Computed values

K2LaClF4 in P4/mmm was studied in PBEsol, at 300 K with vibrations, where its atomic volume at 300 K with phonon contributions (PBEsol) equals 20.07 Å³ per atom.
barium metaniobate (BaNb2O6) in P-3 was studied in PBEsol, at 300 K with vibrations, where its atomic volume at 300 K with phonon contributions (PBEsol) equals 15.48 Å³ per atom. As measured, BaNb2O6 (P21/c) has a volume of 13.86 Å³/atom (diffraction).
ErMgTl in P-62m was studied in PBEsol, at 300 K with vibrations, where its atomic volume at 300 K with phonon contributions (PBEsol) equals 24.50 Å³ per atom.
Within PBEsol, at 300 K with vibrations, 211 MAX phase Lu2SnC is found to have an atomic volume at 300 K with phonon contributions (PBEsol) of 20.17 Å³ per atom.
skutterudite LaRu4P12 was studied in PBEsol, at 300 K with vibrations, where its atomic volume at 300 K with phonon contributions (PBEsol) equals 15.35 Å³ per atom.
Within PBEsol, at 300 K with vibrations, ErMgZn2 in Fm-3m is found to have an atomic volume at 300 K with phonon contributions (PBEsol) of 18.91 Å³ per atom.
Ca4Rh6InP6 in Im-3m was studied in PBEsol, at 300 K with vibrations, where its atomic volume at 300 K with phonon contributions (PBEsol) equals 16.81 Å³ per atom.
Within PBEsol, at 300 K with vibrations, HoCoIn5 in P4/mmm is found to have an atomic volume at 300 K with phonon contributions (PBEsol) of 21.57 Å³ per atom. Experiment gives it a volume of 21.89 Å³/atom (diffraction).
Li2La3I5 in P-3m1 was studied in PBEsol, at 300 K with vibrations, where its atomic volume at 300 K with phonon contributions (PBEsol) equals 29.49 Å³ per atom.
Within PBEsol, at 300 K with vibrations, Zr5AlSn3 in P6_3/mcm is found to have an atomic volume at 300 K with phonon contributions (PBEsol) of 21.09 Å³ per atom. Experimentally, it has a volume of 21.16 Å³/atom (diffraction).
Within PBEsol, at 300 K with vibrations, Mg5Rh6As6 in Im-3m is found to have an atomic volume at 300 K with phonon contributions (PBEsol) of 16.30 Å³ per atom.
Within PBEsol, at 300 K with vibrations, LaNiGe in P213 is found to have an atomic volume at 300 K with phonon contributions (PBEsol) of 20.63 Å³ per atom.